First-principles data

Q: What does HSE06 give for orthorhombic SrMgSi (Pnma, no. 62)?
A: The theoretical lowest direct band-gap energy E_dir is 0.436 eV.

Task: estimate the r2SCAN result for rhombohedral TeO3 (R-3c, no. 167).
Answer: a-axis length 4.936 angstrom, lattice parameter c 13.06 angstrom, crystal density 6.349 g cm⁻³, mean distance to the closest neighbouring atom 1.914 angstrom, shortest bond length from O to its first coordination sphere 1.914 angstrom and maximum first-shell O–neighbour separation r_max 1.914 angstrom
Experimentally, it has a = 4.901, c = 13.03 Å (powder X-ray diffraction) and a density of 5.07 g/cm³.

Q: What does r2SCAN give for NiAs-type ScTe (P63/mmc, no. 194) (-1% uniaxial strain along [1-100]) (remark: without LO-TO splitting)?
A: The highest optical phonon frequency at Γ is 214 cm⁻¹.

Task: estimate the r2SCAN result for tetragonal Cs2NaTaSe4 (I-42m, no. 121).
Answer: formation energy -1.30 eV atom⁻¹